| Formula | Space group | Case | observed | Functional | Remark | Result |
|---|---|---|---|---|---|---|
| F6KTa | Fm-3m, No. 225 | - | - | PBEsol | doubtful: two programs disagree under PBEsol | lowest optical phonon at the zone centre (negative if imaginary) 15.83 cm⁻¹ |
| SrCu2O2 | I41/amd | -2% uniaxial strain along [001] | - | r²SCAN+D4 | without LO-TO splitting | highest zone-center phonon frequency 631 cm⁻¹ |
| HfPt2S5Se | P3m1, No. 156 | - | - | r²SCAN+D3(BJ) | - | lowest optical phonon at the zone centre (negative if imaginary) 23.38 cm⁻¹ |
| Cs2Se4TlV | I-42m, No. 121 | at 0.5 GPa | - | PBEsol | - | lowest optical phonon at the zone centre (negative if imaginary) 32.93 cm⁻¹; mean electronic relative permittivity 6.208; long-wavelength refractive index (mean over directions) 2.492 |
| Al3Au2Sc2Zn | P-4m2, No. 115 | - | - | PBEsol | - | volume 16.9 Å³ per atom |
| CdI2-type HfSe2 | - | +4.5% shear strain between [1-100] and [0001] | unstrained HfSe2 (1T, P-3m1): smallest direct gap = 2.02 eV (reflectivity) | r²SCAN+D3(BJ) | - | calculated smallest direct gap 1.703 eV |
| Sc3SeTe2 | P-3m1, No. 164 | -4.5% uniaxial strain along [0001] | - | HSE06 | - | calculated band gap 0.00 eV |
| TaNbP2 | Pmm2 | - | - | PBEsol | - | elastic Debye temperature 487.6 K |